DFT results

As measured, FeSiO3 (ferrosilite, orthorhombic pyroxene) has a shear modulus of 52 GPa (298 K, isotropic average). When monoclinic FeSiO3 (ferrous metasilicate) in C2/c, No. 15 is calculated with r²SCAN+U, the shear modulus μ is 40 GPa and the elastic modulus (E) is 103 GPa. When cubic CrC (chromium monocarbide) in Fm-3m, No. 225 is calculated with DFT (PBEsol), the shear modulus μ is 145 GPa and the elastic modulus (E) is 375 GPa. When Cu3In in P63/mmc is calculated with DFT (r2SCAN), the shear modulus μ is 37 GPa and the elastic modulus (E) is 102 GPa. Experimentally, Sc2O3 (Ia-3) has a shear modulus of 90.52 GPa (sonic resonance) and a Young's modulus of 225 GPa (ceramic). We ran DFT (r2SCAN) on rhombohedral Sc2O3 (scandium oxide) in R-3, No. 148 and found that its shear modulus μ is 83 GPa and its elastic modulus (E) is 217 GPa. When orthorhombic Sc4AsSe2 in Cmcm, No. 63 is calculated with DFT (r2SCAN), the shear modulus μ is 37 GPa and the elastic modulus (E) is 96 GPa. We ran DFT (r2SCAN) on orthorhombic Sc2ZnN in Cmcm, No. 63 and found that its shear modulus μ is 58 GPa and its elastic modulus (E) is 148 GPa. We ran DFT (r2SCAN) on YIn3S6 in R3 and found that its shear modulus μ is 26 GPa and its elastic modulus (E) is 70 GPa. When monoclinic ScTi2N2 in C2/m, No. 12 is calculated with DFT (r2SCAN), the shear modulus μ is 115 GPa and the elastic modulus (E) is 284 GPa. We ran DFT (r2SCAN) on monoclinic Zr2BeSi in P2_1/m, No. 11 and found that its shear modulus μ is 100 GPa and its elastic modulus (E) is 241 GPa. When cubic Co4GaSe8 in F-43m, No. 216 is calculated with DFT (r2SCAN), the shear modulus μ is 18 GPa and the elastic modulus (E) is 50 GPa. We ran DFT (PBEsol) on La4Ir6O19 in I23 and found that its shear modulus μ is 47 GPa and its elastic modulus (E) is 124 GPa. Measurements on Ni2Al3 (P-3m1) find a Young's modulus of 224 GPa. When δ-Ni2Al3 in P-3m1 is calculated with DFT (r2SCAN), the shear modulus μ is 100 GPa and the elastic modulus (E) is 244 GPa. When Mg3SbN in Pm-3m is calculated with r²SCAN+rVV10, the shear modulus μ is 70 GPa and the elastic modulus (E) is 166 GPa. We ran DFT (r2SCAN) on monoclinic AuSbSO2F6 in P2_1/c, No. 14 and found that its shear modulus μ is 4 GPa and its elastic modulus (E) is 10 GPa. When diaspore-type scandium oxyhydroxide is calculated with r²SCAN+rVV10, the shear modulus μ is 61 GPa and the elastic modulus (E) is 155 GPa. We ran DFT (r2SCAN) on Zn2TiO4 in I-42d and found that its shear modulus μ is 33 GPa and its elastic modulus (E) is 92 GPa. When orthorhombic HgZn2S3 in Imm2, No. 44 is calculated with r²SCAN+rVV10, the shear modulus μ is 27 GPa and the elastic modulus (E) is 71 GPa. We ran DFT (r2SCAN) on hexagonal GdCu2Zn in P6_3/mmc, No. 194 and found that its shear modulus μ is 34 GPa and its elastic modulus (E) is 89 GPa. When monoclinic SrHf(AsO4)2 in C2/m, No. 12 is calculated with DFT (r2SCAN), the shear modulus μ is 38 GPa and the elastic modulus (E) is 94 GPa. When rhombohedral Cu3O2 in R-3m, No. 166 is calculated with DFT (r2SCAN), the shear modulus μ is 12 GPa and the elastic modulus (E) is 35 GPa. When trigonal Sc2TeO6 (scandium tellurate) in P321, No. 150 is calculated with DFT (r2SCAN), the shear modulus μ is 73 GPa and the elastic modulus (E) is 191 GPa. When InRu2O6 in P-3m1 is calculated with DFT (r2SCAN), the shear modulus μ is 72 GPa and the elastic modulus (E) is 185 GPa. When Ir4ZnGa3 in P4/mmm is calculated with DFT (r2SCAN), the shear modulus μ is 104 GPa and the elastic modulus (E) is 273 GPa. When hexagonal BaPd2Al3 in P6/mmm, No. 191 is calculated with r²SCAN+rVV10, the shear modulus μ is 33 GPa and the elastic modulus (E) is 89 GPa.